Calculated properties

According to r²SCAN, AlB2-type magnesium diboride in P6/mmm has a volume of 9.5 Å³/atom. When MgB2 (P6/mmm) is measured, the volume is 9.68 Å³/atom (diffraction).
According to optPBE-vdW, manganese nickel sulfide (MnNiS$_{2}$) in P$\bar{4}$m2 has a volume of 17.1 Å³/atom.
According to HSE06, the Pt-Pd-Ni-Ga compound PtPdNiGa in Pmmm has a volume of 14.0 Å³/atom.
At the PET-OMAD-S (machine-learned potential) level, the Pt-Cu compound PtCu$_{3}$ in R$\bar{3}$m shows a volume of 12.5 Å³/atom.
At the r²SCAN level, the Mo-W-Co-Ni compound MoWCoNi in P4/mmm (SL with (m, n) = (2, 2)) (remark: doubtful) shows a volume of 13.1 Å³/atom.
According to SevenNet-0 (machine-learned potential), delafossite copper indium oxide has a volume of 14.2 Å³/atom. When it is measured, the volume is 13.60 Å³/atom (diffraction).
According to r²SCAN, the Sr-Mg-Ag compound SrMg$_{3}$Ag$_{2}$ in P6/mmm has a volume of 24.1 Å³/atom.
At the PBEsol level, strontium platinum antimonide (SrPt$_{2}$Sb$_{2}$) in P4/nmm shows a volume of 22.9 Å³/atom.
At the r²SCAN level, the Fe-Pd-Ni compound Fe$_{3}$Pd$_{4}$Ni in I4/mmm shows a volume of 13.5 Å³/atom.
According to PET-MAD-S 1.6 (machine-learned potential), Pd$_{6}$SeS in C2/m (SL with (m, n) = (2, 2)) has a volume of 16.2 Å³/atom.
At the r²SCAN level, Na$_{4}$SiGeO$_{6}$ in Cm (SL with (m, n) = (2, 2)) shows a volume of 13.2 Å³/atom.
At the r²SCAN+rVV10 level, SnS in P21/m shows a volume of 24.3 Å³/atom. In the lab, SnS (Pnma) shows a volume of 24.54 Å³/atom (diffraction).